* SeTeZn₂ [P3m1, #156], +3% uniaxial deformation along [0001]: LDA volume per atom 25.0 Å3/atom
* hafnium zirconate [Cmmm, #65], P = 8 GPa: LDA volume per atom 11.8 Å3/atom
* Ho5Cr2B6 [R-3m]: PBE volume per atom 15.2 Å3/atom
* AsGa₃InP₃ [Amm2, #38]: PBE volume per atom 22.9 Å3/atom
* CNTaTi [P3m1, #156]: PBEsol volume per atom 10.5 Å3/atom
* TaSnSe4 [P2/m]: rev-vdW-DF2 volume per atom 25.0 Å3/atom
* shandite Ni₃Pb₂S₂: LDA volume per atom 16.7 Å3/atom; vs experimental value: volume 17.51 Å³/atom (diffraction)
* CN₄Zr₅ [C2/m, #12], (100) plane strained biaxially by +1.6%: PET-OMat-S (machine-learned potential) volume per atom 12.6 Å3/atom
* L12 trinickel silicide: GFN1-xTB (tight binding) volume per atom 12.7 Å3/atom
* Si₅Sn [P3m1, #156]: r2SCAN volume per atom 22.3 Å3/atom
* Ga₂NP [P4̄m2, #115]: MACE-MPA-0 (machine-learned potential) volume per atom 16.1 Å3/atom
* Au₂CuMn₃Sn₂ [Amm2, #38], +2% uniaxial deformation along [100]: PET-OMat-S (machine-learned potential) volume per atom 17.1 Å3/atom
* GeSi5C5Sn [Pm], -1% biaxial strain in the (001) plane: PBE+D3(BJ) volume per atom 12.2 Å3/atom
* hafnium germanate [Cmmm, #65], (001) plane strained biaxially by +2%: LAK volume per atom 11.4 Å3/atom; vs experimental value: unstrained HfGeO4 (I41/a): volume 10.34 Å³/atom (diffraction)
* MnP-type ruthenium monoarsenide, -3% uniaxial deformation along [001]: PBEsol volume per atom 14.9 Å3/atom
* InN₂Sc [Pmm2, #25], (001) plane strained biaxially by -0.75%: PBEsol volume per atom 11.8 Å3/atom
* PtTl₄ [Im3̄m, #229]: PET-OMat-S (machine-learned potential) volume per atom 30.7 Å3/atom
* Ba2ZnTeO6 [Fm-3m], +2% biaxial strain in the (001) plane: PBE volume per atom 14.8 Å3/atom
* hexagonal WO3 [P6/mmm]: WC volume per atom 15.1 Å3/atom; vs experimental value: volume 14.99 Å³/atom (diffraction)
* CaSnO2 [Pmma]: MACE-MPA-0 (machine-learned potential) volume per atom 16.9 Å3/atom
* Al2NCl [Pmn21]: LDA volume per atom 16.1 Å3/atom
* CoFe₂Ni₂Pd₃ [Amm2, #38]: EAM (force field) volume per atom 12.8 Å3/atom
* fcc copper, P = 5 GPa: GFN1-xTB (tight binding) volume per atom 13.2 Å3/atom; vs experimental value: Cu (Fm-3m) at ambient pressure: volume 11.49 Å³/atom (180 K, diffraction)
* Co₆NiPt [P6̄m2, #187]: PBEsol volume per atom 11.0 Å3/atom